Calculated properties

PET-OMAD-S (machine-learned potential) run on α-Si3N4 (P31c), at 1.5 GPa finished: V/N = 10 Å³ per atom [experiment: Si3N4 (P31c) at ambient pressure: volume = 10.49 Å³/atom (diffraction)]
PET-OMat-S (machine-learned potential) run on ScYN2 (No. 12) finished: formation enthalpy = -1.8 eV atom⁻¹
PET-OMAD-S (machine-learned potential) run on HfTiMo2CN3 (No. 156) finished: V/N = 10 Å³ per atom
DFT (PBE) run on Cu3Al (No. 164) finished: electronic density of states near the Fermi level (within about 0.4 eV) = 0.310 states/eV per atom
PBEsol+D3(BJ) run on BaSrPb2O6 (Pmma), Pmma order with 67% unlike pairs (remark: doubtful: it includes the strain energy of another functional's geometry) finished: formation enthalpy = -1.9 eV atom⁻¹
AM05 run on In3P2Sb (No. 156) finished: formation enthalpy = -0.1 eV atom⁻¹
non-SCC DFTB (tight binding) run on stishovite (silicon(IV) oxide), at 12 GPa finished: V/N = 7 Å³ per atom [experiment: SiO2 (P42/mnm) at ambient pressure: volume = 7.77 Å³/atom (diffraction)]
r2SCAN meta-GGA run on SbAl5P3As3 (No. 8) finished: calculated band gap = 0.6 eV